{"formula": "gaseous BaMe", "case": "name: methylbarium", "xc": "ωB97M-V//ωB97X-D3(BJ)", "Ba 6s component of the MO hosting the attached electron after geometry relaxation of the anion [%]": 86, "fraction of the relaxed anion's excess-electron orbital outside the occupied free-atom shells [%]": 12, "root-mean-square (RMS) radius of the orbital occupied by the extra electron in the geometry-optimized anion [Å]": 3.5}
{"formula": "phosphosilicate glass with one P to eight Si (modelled as Si32P4O74)", "case": "reaction Si-O + HF → Si-F + H-O of one molecule with one Si-O bond, at one 1.61 Å bond picked as typical, with the attacked Si bonded to 4 O, and the leaving O to 2 Si at an angle of 162° to the bond", "xc": "PBE0-D3(BJ) on r2SCAN+rVV10 geometries", "remark": "the glass is a bond-switching model", "calculated band gap Eg at Γ of the pristine host (no molecule present) [eV]": 7.79, "calculated HOMO–LUMO gap of the reactant-complex cell at Γ [eV]": 7.81, "calculated cell bandgap at the Γ point after the reaction [eV]": 7.83}
{"formula": "Ti2AlC", "sg": "P63/mmc, no. 194", "case": "one B atom captured by the Ti monovacancy, nearest neighbors of B: 3 C", "xc": "DFT-r2SCAN", "energy quantum of the softest of the three localised boron vibrations with the host held fixed [meV]": 61, "intermediate ħω of the three localized B modes in a rigid host lattice [meV]": 79, "highest vibrational mode energy ħω of B (host atoms fixed) [meV]": 79}
{"formula": "pristine aluminum (111) substrate", "case": "surface Al atom (bonded to 9 Al, and to Mo of the adsorbate; 0.1 Å below the adsorbate-free surface's top heavy atom; one of 3 alike) beside the adsorbed product of the step MoO2Cl2 → MoOCl2* + O*, adsorbate coverage of 0.91 per nm²", "xc": "PBEsol ΔSCF on r2SCAN+rVV10 geometries", "remark": "its lab check passed, but had no case like this; the product may have lower forms", "BE(Al 2p3/2) relative to the Fermi edge with single-line experimental calibration [eV]": 72.49, "EB(Al 2p3/2) − EB(substrate Al 2p3/2) [eV]": -0.15}
{"formula": "Pt2Ga", "sg": "Pmma, no. 51", "case": "axes b < c < a", "experiment": "a = 16.42, b = 3.919, c = 5.473 Å (diffraction, on the paper's own axes)", "xc": "DFT-r2SCAN", "unit cell dimension a [Å]": 16.550, "cell length b [Å]": 3.922, "lattice parameter c [Å]": 5.518}
{"formula": "gas-phase reaction AlEt3 + NH3 → AlEt2(NH2) + C2H6", "xc": "ωB97M-V//PBE0-D3(BJ)", "remark": "not checked against measurements", "ΔH_rxn at 298 K [kJ mol⁻¹]": -109.5, "ΔG_rxn at 298 K and 1 bar [kJ mol⁻¹]": -108, "ΔG_rxn at 500 K and 1 bar [kJ mol⁻¹]": -109, "ΔG_rxn at 700 K and 1 bar [kJ mol⁻¹]": -110}
{"formula": "2H-WSe2", "sg": "P63/mmc", "case": "Li on W's site, with the pure elements as reservoirs", "xc": "DFT-HSE06", "remark": "a hybrid suits this metal reservoir poorly; not checked against measurements", "energy of formation for net charge -2 with the electron chemical potential at the VBM [eV]": 4.88}
{"formula": "β-Si3N4(0001) terminated with 6.0 NH2 and 6.0 NH groups per nm²", "case": "reaction N-H* + Ir(acac)3 → N-Ir(acac)2* + Hacac (first ligand exchange), surface cell area 1.50 nm²", "xc": "HSE06-D3(BJ)//r2SCAN+rVV10", "remark": "not checked against measurements", "E_des of the gaseous product [eV]": 0.84}
{"formula": "EI fragmentation MoOCl(OH) + e⁻ → [OH]⁺ + MoOCl + 2e⁻ (gas phase)", "xc": "PBE0-D3(BJ)//ωB97X-D3(BJ)", "remark": "not checked against measurements", "thermodynamic energy threshold E_thr at 0 K [eV]": 17.41}
{"formula": "Ru(0001), with a full layer of H in fcc hollows", "case": "O atom (in C3H7O; bonded to C, and to 3 Ru of the surface) of reacted acetone (turned into C3H7O (with H from the slab, on Ru)), coverage 0.99 per nm²", "xc": "RPBE ΔSCF on r2SCAN+rVV10 geometries", "remark": "other products may be lower", "BE(O 1s) relative to the Fermi edge with single-line experimental calibration [eV]": 531.21}
{"formula": "Ti6Si2B", "sg": "P-62m, no. 189", "case": "cell and coordinates from the r²SCAN meta-GGA", "xc": "r2SCAN + Boltzmann transport with a constant mean free path", "remark": "not checked against measurements", "transverse orbital magnetoresistance Δρ/ρ at Bλ = 100 T nm (averaged over three axes) [%]": 0.43, "transverse orbital magnetoresistance Δρ/ρ at Bλ = 1000 T nm (averaged over three axes) [%]": 23, "longitudinal Lorentz-force magnetoresistance Δρ/ρ0 (three-axis mean, B × mean free path = 100 T nm) [%]": 0.22, "longitudinal Lorentz-force magnetoresistance Δρ/ρ0 (three-axis mean, B × mean free path = 1000 T nm) [%]": 11}
{"formula": "amorphous SiO2 with 4.1 OH/nm²", "case": "reaction O-[C3H9Si]* + Zr(NMe2)4 → O-Zr(NMe2)3* + [C3H9Si]NMe2 (Zr(NMe2)4 = tetrakis(dimethylamido)zirconium) at a full inhibitor layer of (dimethylamino)trimethylsilane (bound by SiMe3(NMe2) + H* → SiC3H9* + C2H7N; 2.8 per nm²), 10 Pa gas pressure, 1.45 nm² cell", "xc": "transition-state theory on HSE06-D3(BJ)//r2SCAN+rVV10", "remark": "not checked against measurements; one patch of a glass that a learned potential made; the slab has a lower form; with estimated vibrations", "decadic logarithm of the rate coefficient in s⁻¹ for reaction out of the adsorbed state at 250 °C": -14.6}
{"formula": "one Na atom on suspended single-layer 1H-WSe2 with two vertically aligned Se vacancies, one per face", "xc": "r2SCAN+rVV10", "remark": "this method missed its lab check", "binding energy at the global-minimum site with respect to the free atom, positive if bound [eV]": 1.97, "ETS (through-sheet penetration, free atom = 0) [eV]": 3.05, "energy relative to bulk Na at its deepest site [eV]": -0.84, "ΔETS for passing through the sheet (ref. bulk Na) [eV]": 4.19, "energy of the lowest-energy site referenced to the adatom on the pristine sheet [eV]": -1.17, "saddle-point energy for permeation through the sheet, relative to an adatom on the pristine sheet [eV]": 3.86}
{"formula": "dissociative electron attachment to gas-phase CH2FCHF2 giving CHF2CH2⁻ (a weakly bound complex of fragments) + F", "case": "parent molecule: 1,1,2-trifluoroethane", "xc": "PBE0-D3(BJ)//ωB97X-D3(BJ)", "remark": "not checked against measurements", "thermodynamic energy threshold E_thr at 0 K [eV]": 2.92}
{"formula": "the gas-phase dissociative ionization e⁻ + Ni(CO)3 → Ni(CO)2 + CO⁺ + 2 e⁻", "xc": "B2GP-PLYP-D3(BJ)//ωB97X-D3(BJ)", "remark": "not checked against measurements", "thermodynamic energy threshold E_thr at 0 K [eV]": 15.75}
{"formula": "dissociation of adsorbed SiH3OC(CH3)(CHC(CH3)(O)) into acac* and SiH3* on Mo(111)", "case": "acac: acetylacetonate", "xc": "r2SCAN+rVV10//rev-vdW-DF2", "remark": "the same calculation in rev-vdW-DF2 missed its lab check; a lower, chelated state may have been missed; it probably has a faster way to split; only an estimate, as no saddle converged", "intrinsic activation energy of the surface step, from the adsorbed reactant [eV]": 0.07}
{"formula": "(100) surface of β-ZrF4", "case": "reaction Zr(acac)4* → Zr vacancy + Zr(acac)4(g) at a top Zr atom (originally bonded to 6 F), surface unit cell of 1.54 nm²", "xc": "HSE06-D3(BJ)//r2SCAN+rVV10", "remark": "not checked against measurements; a state may be metastable; crowded by its periodic images", "desorption energy (E_des) of the etch product [eV]": 3.55}
{"formula": "reaction Ir(EtCp)(chd)* + O* → Ir(chd)* + cyclo[C(CH2CH3)(O)CHCHCHCH]* on Ir(111)", "case": "chd: 1,3-cyclohexadiene", "xc": "harmonic transition-state theory on RPBE//rev-vdW-DF2", "remark": "the path may rise further; only an estimate, as no saddle converged", "lg(kf/s⁻¹) at 200 °C, site-normalised, unit coverages": 2.8, "lg(kf/s⁻¹) at 300 °C, site-normalised, unit coverages": 4.6, "lg(kf/s⁻¹) at 400 °C, site-normalised, unit coverages": 5.9, "log10(k_rev/s⁻¹) at 300 °C, per site at unit coverages": -12.6}
{"formula": "Al2O3/Si(001) interface", "case": "O atom (bonded to 1 Si at 1.61 Å and 1 Al at 1.74 Å with an angle of 168°; 3.3 Å from the defect's centre; 1.2 Å into the amorphous Al2O3 from the interface) at a Si dangling bond (backed by three Si) (charge 0; spin moment 1 μB; 0.6 Å into the Si from the interface) in a stack", "xc": "r2SCAN ΔSCF on HSE06 geometries", "remark": "atoms' shifts narrowly missed their lab check; one small model of the interface; the mean of any spin-split line", "O 1s binding energy shift relative to the average inside the defect-free amorphous Al2O3 [eV]": -1.07}
{"formula": "Pbcn-phase HfO2 with Be substituting 3.12% of the cations, compensated by O vacancies at 1.56% of O sites", "case": "fully relaxed, single Hf31BeO63 SQS", "xc": "DFT-r2SCAN", "remark": "not checked against measurements", "minimum pseudocubic lattice parameter [Å]": 4.916, "bpc (apc ≤ bpc ≤ cpc) [Å]": 5.214, "long-axis lattice parameter of the pseudocubic cell [Å]": 5.724}
{"formula": "gas-phase ion-pair formation e⁻ + SiMeEt → SiEt⁺ + CH3⁻ + e⁻", "xc": "ωB97M-V//ωB97X-D3(BJ)", "remark": "not checked against measurements", "thermodynamic energy threshold E_thr at 0 K [eV]": 9.75}
{"formula": "amorphous SiBCN with 8 at.% H (Si28B24N54C8H10 model)", "case": "one NH3 molecule, at one cell's bottleneck, in a ring of 6 Si, 3 B, 2 C and 7 N atoms, centred 1.44 Å from the nearest atom of the undisturbed glass, closest contact N to H 1.99 Å, at the transition state", "xc": "r2SCAN+rVV10", "remark": "the glass is a bond-switching model; for the intact gas, which may also react with the glass", "sum of the net Bader charges of the molecule's atoms [e]": 0.01, "longest molecular bond length [Å]": 1.023, "largest single-atom displacement of the glass network [Å]": 0.75, "strain energy of the glass network [eV]": 0.53}
{"formula": "monoclinic HfO2", "sg": "P21/c", "case": "Ni on Hf's site, net spin 1 μB at charge -1 and 2 μB at charge -2", "xc": "HSE06 + one-dimensional multiphonon theory", "remark": "the spin is unsure; the host also self-traps holes; from an extrapolated curve; near or past the s-wave limit, so it only shows fast capture; depends on where the coupling is taken; such values missed their lab check badly, and real capture can be far faster", "direct multiphonon hole capture cross-section at 300 K, charge state -2 [cm²]": 4.4e-14, "direct multiphonon hole capture cross-section at 150 K, charge state -2 [cm²]": 6.9e-14, "direct multiphonon hole capture cross-section at 450 K, charge state -2 [cm²]": 3.6e-14, "direct multiphonon rate coefficient for hole capture at T = 300 K into the defect with initial charge q = -2 [cm³/s]": 2.9e-07, "activation energy of the hole capture cross section near 300 K for charge state -2 [eV]": -0.01}
{"formula": "Si–N bond rupture upon H3PO4 attack on the silicon nitride model compound SiH(OH)2-NHSiH3 in aqueous media", "case": "associative pathway, 3 additional explicit waters, etchant concentration 1 mol/L", "xc": "r2SCAN-D4/SMD//B3LYP-D4", "remark": "this method missed its lab check", "G_rel of the reactant complex (RC) at 25 °C, with the infinitely separated reactants set to zero [kJ mol⁻¹]": 19.9, "ΔG‡(TS1) vs. separated reactants (Si–O formation + H transfer, 25 °C) [kJ mol⁻¹]": 30.4, "relative Gibbs energy of the intermediate adduct (25 °C, separated reactants taken as zero) [kJ mol⁻¹]": -3.2, "G(TS2) − G(separated reactants) for the Si–N bond-breaking step at 25 °C [kJ mol⁻¹]": 5.0, "relative Gibbs energy of the post-reaction complex (25 °C, separated reactants as zero) [kJ mol⁻¹]": -46.9}
{"formula": "low-density amorphous InGaZnO4 (5.24 g/cm³)", "case": "O atom (bonded to 1 Ga and 3 Zn; 3.37 Å from the defect) at interstitial H (charge -1; as a hydroxyl; nearest metals Zn at 2.7 Å, In at 2.8 Å, Ga at 2.8 Å, In at 3.0 Å and Zn at 3.1 Å)", "xc": "DFT-r2SCAN", "remark": "such values missed their lab check; a learned potential made the glass; metals trap two of the electrons, and in HSE06 such forms are almost never as stable as charge +1; includes a lasting rearrangement of the glass", "C_Q (e²qQ/h) of ¹⁷O [MHz]": -2.61, "ηQ": 0.89}
{"formula": "bare Cu(111)", "case": "C atom (bonded to 2 H, C and I) of intact adsorbed EtI, coverage 1.14 per nm²", "xc": "RPBE ΔSCF on r2SCAN+rVV10 geometries", "remark": "not checked against measurements", "core-level C 1s binding-energy shift (relative to C bonded to 2 H, C and I in gaseous EtI, after adding the adsorbate-free surface's work function) [eV]": -2.59}
{"formula": "appearance of H⁺ from gaseous RuH2(PF3)2 under electron impact (co-products: RuH(PF3)2 + 2 e⁻)", "xc": "r2SCAN-D4//ωB97X-D3(BJ)", "remark": "not checked against measurements", "thermodynamic energy threshold E_thr at 0 K [eV]": 16.47}
{"formula": "amorphous In-Ga-Zn oxide (In:Ga:Zn = 1:1:2)", "case": "O atom (neighbours In at 2.11 Å (which has 4 O), Zn at 2.18 Å (4 O), Zn at 2.23 Å (5 O), In at 2.28 Å (5 O); 2.64 Å from the defect) at an O vacancy (charge +1; the missing O was bonded to 2 In and 1 Ga; nearest metals Ga at 1.8 Å, In at 2.2 Å, In at 2.2 Å, Ga at 3.3 Å and Ga at 3.5 Å)", "xc": "DFT-r2SCAN", "remark": "not checked against measurements; a learned potential made the glass; it may ionize in a larger cell; this form is never the stable one in HSE06", "contact hyperfine parameter for O-17 [MHz]": -62.0, "¹⁷O hyperfine coupling Axx (smallest-magnitude principal value) [MHz]": -51.8, "principal value of A(¹⁷O) with the second-largest magnitude [MHz]": -52.7, "largest-magnitude principal value of the ¹⁷O hyperfine tensor [MHz]": -81.3}
{"formula": "Co_Al substitution at the (101)[010] STGB in θ-CuAl2", "case": "solute concentration per unit boundary area: 1.08 nm⁻²", "xc": "r2SCAN + Landauer transport", "remark": "this method missed its lab check on pure metals' clean boundaries; a lower structure of the clean boundary exists; what a magnetic solute adds depends strongly on the functional; the functionals differ on the solute's moment; may not be converged", "solute contribution to the specific grain boundary resistance [fΩ m²]": 0.064, "AR [fΩ m²]": 0.732, "⟨R⟩, average electron reflection probability [%]": 41.7, "Landauer conductance per unit cross-sectional area [×10¹⁵ S/m²]": 0.5695}
{"formula": "clean w-ZnO(10-10)", "case": "top Zn atom (originally bonded to 3 O) carrying 2 Me2amd (the surface has 2 H on its O atoms; Me2amd = N,N'-dimethylacetamidinate), surface unit cell of 1.34 nm²", "xc": "r2SCAN+rVV10", "remark": "a state may be metastable; crowded by its periodic images", "Bader atomic charge of Zn [e]": 1.25, "combined Bader charge of the ligands [e]": -1.08, "displacement of the Zn atom toward the vacuum [Å]": 1.68, "shortest surface bond of the Zn atom [Å]": 2.01, "residual coordination number of the Zn atom to the surface": 2}
{"formula": "fluorinated m-HfO2(-111) with 18.3 F/nm²", "case": "reaction Hf(OCH3)3* + F* → Hf vacancy + HfF(OCH3)3(g) at a top Hf atom (originally bonded to already come out onto the surface, 6.3 Å from its site, and has 6 F), for a reconstructed variant of the surface, lateral cell area 1.31 nm²", "xc": "r2SCAN+rVV10", "remark": "not checked against measurements; includes a rearrangement of the surface; the surface has many rebuilt forms, and lower ones may exist; the surface is metastable, as it has a lower form", "desorption energy (E_des) of the etch product [eV]": 3.78}
{"formula": "Si(100)-(2×1), with one H on each dimer atom", "case": "etch step Cl2(g) → Cl (on a further Si) + Cl (on the site's own Si and its neighbour Si), with the surface's Si-Si parted (the first reaction of Cl2 near the Si-H end group's bond of (*Si)2(*SiH)SiH), 1.18 nm² cell", "xc": "transition-state theory on r2SCAN+rVV10", "remark": "this method missed its lab check on barriers; another bond may react more easily", "log10 of the rate in s⁻¹ at which a free site reacts over the barrier with the gas at 1 Torr, 25 °C": 0.7, "log10 of the rate in s⁻¹ at which a free site reacts over the barrier with the gas at 1 Torr, 250 °C": 1.6, "log10 of the rate in s⁻¹ at which a free site reacts over the barrier with the gas at 1 Torr, 600 °C": 2.3, "log10 k_ads→TS (s⁻¹) at 25 °C, adsorbed state as reactant": 6.5, "log10 k_ads→TS (s⁻¹) at 250 °C, adsorbed state as reactant": 9.1, "log10 k_ads→TS (s⁻¹) at 600 °C, adsorbed state as reactant": 10.4}